DFT results

DFT-PBEsol run on chalcopyrite CGSe (space group I-42d) finished: lattice constant a = 5.575 Å, lattice constant c = 11.08 Å [lab value: a = 5.618 Å]